Crystal, Space group, Functional, Result, measured
strontium thiogallate, I-4, DFT-r2SCAN, frequency of the highest optical mode at q = 0 neglecting LO–TO splitting 380 cm-1; frequency of the most intense Raman mode in the 120–400 cm⁻¹ range 261 cm-1; Raman scattering efficiency of the strongest peak in the 120–400 cm⁻¹ range 579.3 10⁻⁹ per cm and steradian; differential Raman cross-section per unit volume summed over all non-LO lines between 120 and 400 cm⁻¹ 1108.7 10⁻⁹ per cm and steradian; Raman area ratio A_peak/A_total (strongest peak within 120–400 cm⁻¹ over full spectrum) 49 %, -
tantalum dihydride, P63mc, DFT-r2SCAN, frequency of the highest optical mode at q = 0 neglecting LO–TO splitting 1571 cm-1; frequency of the lowest-lying optical mode 106 cm-1; frequency of H vibrating in phase with its periodic images 1262 cm-1, -
ScV2Ga4, I4/mmm, DFT-r2SCAN, frequency of the highest optical mode at q = 0 neglecting LO–TO splitting 305 cm-1; frequency of the lowest-lying optical mode 113 cm-1; frequency of Sc vibrating in phase with its periodic images 200 cm-1, -
AlI3, P21/c, r²SCAN+rVV10, frequency of the highest optical mode at q = 0 neglecting LO–TO splitting 419 cm-1; frequency of the most intense Raman mode in the 120–400 cm⁻¹ range 131 cm-1; Raman scattering efficiency of the strongest peak in the 120–400 cm⁻¹ range 681.4 10⁻⁹ per cm and steradian; differential Raman cross-section per unit volume summed over all non-LO lines between 120 and 400 cm⁻¹ 757.0 10⁻⁹ per cm and steradian; Raman area ratio A_peak/A_total (strongest peak within 120–400 cm⁻¹ over full spectrum) 36 %, -
AlOCl, Pca21, r²SCAN+rVV10, frequency of the highest optical mode at q = 0 neglecting LO–TO splitting 780 cm-1; frequency of the most intense Raman mode in the 120–400 cm⁻¹ range 227 cm-1; Raman scattering efficiency of the strongest peak in the 120–400 cm⁻¹ range 46.2 10⁻⁹ per cm and steradian; differential Raman cross-section per unit volume summed over all non-LO lines between 120 and 400 cm⁻¹ 92.8 10⁻⁹ per cm and steradian; Raman area ratio A_peak/A_total (strongest peak within 120–400 cm⁻¹ over full spectrum) 23 %, -
LiNbSi2, I4/mmm, DFT-r2SCAN, frequency of the highest optical mode at q = 0 neglecting LO–TO splitting 532 cm-1; frequency of the lowest-lying optical mode 165 cm-1; RMS phonon frequency 303 cm-1, -
ScAlBr6, R3, r²SCAN+rVV10, frequency of the highest optical mode at q = 0 neglecting LO–TO splitting 333 cm-1; frequency of the most intense Raman mode in the 120–400 cm⁻¹ range 174 cm-1; Raman scattering efficiency of the strongest peak in the 120–400 cm⁻¹ range 286.4 10⁻⁹ per cm and steradian; differential Raman cross-section per unit volume summed over all non-LO lines between 120 and 400 cm⁻¹ 483.8 10⁻⁹ per cm and steradian; Raman area ratio A_peak/A_total (strongest peak within 120–400 cm⁻¹ over full spectrum) 45 %, -
TlBCl4, I41/a, DFT-r2SCAN, frequency of the highest optical mode at q = 0 neglecting LO–TO splitting 670 cm-1, -
LaNiH4, Cmcm, DFT-r2SCAN, frequency of the highest optical mode at q = 0 neglecting LO–TO splitting 1527 cm-1; frequency of the lowest-lying optical mode -160 cm-1, -
Li2BaMg2Ge2, R-3m, DFT-r2SCAN, frequency of the highest optical mode at q = 0 neglecting LO–TO splitting 385 cm-1; frequency of the lowest-lying optical mode 63 cm-1; frequency of Ba vibrating in phase with its periodic images 70 cm-1, -
CaN4, P4/mbm, DFT-r2SCAN, frequency of the highest optical mode at q = 0 neglecting LO–TO splitting 2027 cm-1; frequency of the lowest-lying optical mode 147 cm-1; RMS phonon frequency 723 cm-1, -
cesium magnesium chloride, P63/mmc, r²SCAN+rVV10, frequency of the highest optical mode at q = 0 neglecting LO–TO splitting 389 cm-1; frequency of the most intense Raman mode in the 120–400 cm⁻¹ range 257 cm-1; Raman scattering efficiency of the strongest peak in the 120–400 cm⁻¹ range 49.8 10⁻⁹ per cm and steradian; differential Raman cross-section per unit volume summed over all non-LO lines between 120 and 400 cm⁻¹ 78.2 10⁻⁹ per cm and steradian; Raman area ratio A_peak/A_total (strongest peak within 120–400 cm⁻¹ over full spectrum) 55 %, -
Lu5Y2Pd4Ag2, I4/mmm, DFT-r2SCAN, frequency of the highest optical mode at q = 0 neglecting LO–TO splitting 146 cm-1; frequency of the lowest-lying optical mode 26 cm-1; frequency of Y vibrating in phase with its periodic images 102 cm-1, -
SbAsO4, I41/amd, DFT-r2SCAN, frequency of the highest optical mode at q = 0 neglecting LO–TO splitting 820 cm-1, -
TiReSi4, Cmmm, DFT-r2SCAN, frequency of the highest optical mode at q = 0 neglecting LO–TO splitting 411 cm-1; frequency of the lowest-lying optical mode 187 cm-1; RMS phonon frequency 291 cm-1, -
NiSi2P3, I-4m2, DFT-r2SCAN, frequency of the highest optical mode at q = 0 neglecting LO–TO splitting 503 cm-1; frequency of the lowest-lying optical mode 124 cm-1; RMS phonon frequency 327 cm-1, -
MgRuB4, Cmmm, DFT-r2SCAN, frequency of the highest optical mode at q = 0 neglecting LO–TO splitting 1024 cm-1; frequency of the lowest-lying optical mode 178 cm-1; RMS phonon frequency 545 cm-1, -
KSn2Cl5, I4/mcm, r²SCAN+rVV10, frequency of the highest optical mode at q = 0 neglecting LO–TO splitting 254 cm-1; Raman scattering efficiency of the strongest peak in the 120–400 cm⁻¹ range 580.4 10⁻⁹ per cm and steradian; differential Raman cross-section per unit volume summed over all non-LO lines between 120 and 400 cm⁻¹ 1167.2 10⁻⁹ per cm and steradian; Raman area ratio A_peak/A_total (strongest peak within 120–400 cm⁻¹ over full spectrum) 36 %, -
MgS2, Ibam, r²SCAN+D3, frequency of the highest optical mode at q = 0 neglecting LO–TO splitting 479 cm-1; ν (strongest Raman line) 473 cm-1; absolute Raman efficiency of the dominant line at wavenumbers greater than 50 cm⁻¹ 3832.5 10⁻⁹ per cm and steradian; Raman peak area ratio A_strongest/A_total for non-LO modes above 50 cm⁻¹ 43 %; total Raman efficiency S_tot for shifts above 50 cm⁻¹ without LO lines 9017.3 10⁻⁹ per cm and steradian, -
CuBe2Ta3N3, P3m1, DFT-r2SCAN, frequency of the highest optical mode at q = 0 neglecting LO–TO splitting 767 cm-1; frequency of the lowest-lying optical mode 65 cm-1; RMS phonon frequency 420 cm-1, -
strontium gallium tantalate, I4/m, DFT-r2SCAN, frequency of the highest optical mode at q = 0 neglecting LO–TO splitting 854 cm-1; frequency of the most intense IR-active mode 241 cm-1; strongest IR peak intensity normalized to the sum of all IR intensities 32 %; IR intensity of the strongest mode 3290 km/mol per formula unit; summed intensity of all IR-active modes per unit volume 84.07 km/mol per Å³, -
4H-gallium nitride, P63mc, r²SCAN+rVV10, frequency of the highest optical mode at q = 0 neglecting LO–TO splitting 722 cm-1; frequency of the most intense IR-active mode 555 cm-1; strongest IR peak intensity normalized to the sum of all IR intensities 65 %; IR intensity of the strongest mode 1163 km/mol per formula unit; summed intensity of all IR-active modes per unit volume 79.07 km/mol per Å³, GaN (F-43m): highest zone-centre phonon = 552 cm⁻¹
BaVO3F, Pnma, DFT-r2SCAN, frequency of the highest optical mode at q = 0 neglecting LO–TO splitting 1005 cm-1; Raman scattering efficiency of the strongest peak in the 120–400 cm⁻¹ range 124.1 10⁻⁹ per cm and steradian; differential Raman cross-section per unit volume summed over all non-LO lines between 120 and 400 cm⁻¹ 524.5 10⁻⁹ per cm and steradian; Raman area ratio A_peak/A_total (strongest peak within 120–400 cm⁻¹ over full spectrum) 3 %, -
Hf2BeSi, Amm2, DFT-r2SCAN, frequency of the highest optical mode at q = 0 neglecting LO–TO splitting 598 cm-1; frequency of the lowest-lying optical mode 132 cm-1; RMS phonon frequency 318 cm-1, -
LiCaAlH6, P312, DFT-r2SCAN, frequency of the highest optical mode at q = 0 neglecting LO–TO splitting 1675 cm-1; frequency of the most intense IR-active mode 961 cm-1; strongest IR peak intensity normalized to the sum of all IR intensities 23 %; IR intensity of the strongest mode 3658 km/mol per formula unit; summed intensity of all IR-active modes per unit volume 172.50 km/mol per Å³, -
TiMoAl6, P4/mmm, DFT-r2SCAN, frequency of the highest optical mode at q = 0 neglecting LO–TO splitting 383 cm-1; frequency of the lowest-lying optical mode 155 cm-1; RMS phonon frequency 276 cm-1, -
thorium hexaboride, Pm-3m, DFT-r2SCAN, frequency of the highest optical mode at q = 0 neglecting LO–TO splitting 1325 cm-1; frequency of the lowest-lying optical mode 180 cm-1; RMS phonon frequency 678 cm-1, -
SnWO4, P213, DFT-r2SCAN, frequency of the highest optical mode at q = 0 neglecting LO–TO splitting 972 cm-1; frequency of the most intense Raman mode in the 120–400 cm⁻¹ range 317 cm-1; Raman scattering efficiency of the strongest peak in the 120–400 cm⁻¹ range 205.1 10⁻⁹ per cm and steradian; differential Raman cross-section per unit volume summed over all non-LO lines between 120 and 400 cm⁻¹ 595.4 10⁻⁹ per cm and steradian; Raman area ratio A_peak/A_total (strongest peak within 120–400 cm⁻¹ over full spectrum) 11 %, highest zone-centre phonon = 955.8 cm⁻¹ (Raman and infrared spectroscopy)
Li2Th(CN2)3, P63/mcm, DFT-r2SCAN, frequency of the highest optical mode at q = 0 neglecting LO–TO splitting 2236 cm-1; frequency of the most intense Raman mode in the 120–400 cm⁻¹ range 340 cm-1; Raman scattering efficiency of the strongest peak in the 120–400 cm⁻¹ range 388.3 10⁻⁹ per cm and steradian; differential Raman cross-section per unit volume summed over all non-LO lines between 120 and 400 cm⁻¹ 636.7 10⁻⁹ per cm and steradian; Raman area ratio A_peak/A_total (strongest peak within 120–400 cm⁻¹ over full spectrum) 23 %, -